{"compound": "Pb7STe6", "space_group": "C2/m", "method": "DFT-r2SCAN", "length of lattice vector a [Å]": 15.15, "lattice constant b [Å]": 4.568, "cell parameter along the c axis [Å]": 13.68, "D_calc [g/cm³]": 7.928, "average nearest-neighbour interatomic distance [Å]": 3.167, "β (conventional cell) [°]": 95.91}
{"compound": "Al6NiRhCo4", "space_group": "Imm2", "system": "uniaxial strain ε = -1% along [001]", "method": "DFT-PBEsol", "length of lattice vector a [Å]": 4.041, "lattice constant b [Å]": 5.753, "cell parameter along the c axis [Å]": 12.03, "D_calc [g/cm³]": 6.642, "average nearest-neighbour interatomic distance [Å]": 2.442, "shortest Rh–neighbor distance in the first coordination shell [Å]": 2.499}
{"compound": "C3H12GaN", "space_group": "R3m", "system": "P = 2 GPa", "method": "HSE06+D3", "length of lattice vector a [Å]": 8.720, "cell parameter along the c axis [Å]": 6.289, "D_calc [g/cm³]": 1.586, "average nearest-neighbour interatomic distance [Å]": 1.221, "shortest H–neighbor distance in the first coordination shell [Å]": 1.089, "maximum first-shell bond length around hydrogen [Å]": 1.555, "experiment": "C3H12GaN (R3m) at ambient pressure: a = 9.297, c = 6.665 Å (150 K, diffraction)"}
{"compound": "Mn3B4", "space_group": "Immm", "system": "(010) biaxial strain, ε = +2%", "method": "DFT-PBEsol", "length of lattice vector a [Å]": 2.976, "lattice constant b [Å]": 2.902, "cell parameter along the c axis [Å]": 12.88, "D_calc [g/cm³]": 6.212, "average nearest-neighbour interatomic distance [Å]": 1.926, "shortest B–neighbor distance in the first coordination shell [Å]": 1.727, "experiment": "Mn3B4 (Immm): a = 2.96, b = 3.032, c = 12.86 Å (diffraction, on the paper's own axes); unstrained Mn3B4 (Immm): density 6.12 g/cm³"}
{"compound": "hexagonal Sb2Te", "space_group": "P-3m1", "system": "uniaxial strain ε = +1.5% along [11-20]", "method": "r2SCAN+D3(BJ)", "length of lattice vector a [Å]": 4.307, "cell parameter along the c axis [Å]": 17.65, "D_calc [g/cm³]": 6.457, "average nearest-neighbour interatomic distance [Å]": 2.975, "shortest Te–neighbor distance in the first coordination shell [Å]": 2.996, "maximum first-shell bond length around tellurium [Å]": 3.170, "experiment": "unstrained Sb2Te (P-3m1): a = 4.25, c = 17.58 Å"}
{"compound": "Al3NiCo2", "space_group": "P4/mmm", "method": "DFT-PBEsol", "length of lattice vector a [Å]": 2.812, "cell parameter along the c axis [Å]": 8.674, "D_calc [g/cm³]": 6.236, "average nearest-neighbour interatomic distance [Å]": 2.452}
{"compound": "AlPtYGe", "space_group": "Cmcm", "system": "(001) biaxial strain, ε = -4.5%", "method": "DFT-r2SCAN", "length of lattice vector a [Å]": 3.861, "lattice constant b [Å]": 17.36, "cell parameter along the c axis [Å]": 4.415, "D_calc [g/cm³]": 8.612, "average nearest-neighbour interatomic distance [Å]": 2.560, "shortest Ge–neighbor distance in the first coordination shell [Å]": 2.392}
{"compound": "LaCaSe2", "space_group": "P4/mmm", "system": "(001) biaxial strain, ε = -0.75%", "method": "DFT-r2SCAN", "length of lattice vector a [Å]": 4.233, "cell parameter along the c axis [Å]": 6.055, "D_calc [g/cm³]": 5.157, "average nearest-neighbour interatomic distance [Å]": 2.993, "shortest Ca–neighbor distance in the first coordination shell [Å]": 2.993, "maximum first-shell bond length around calcium [Å]": 3.027}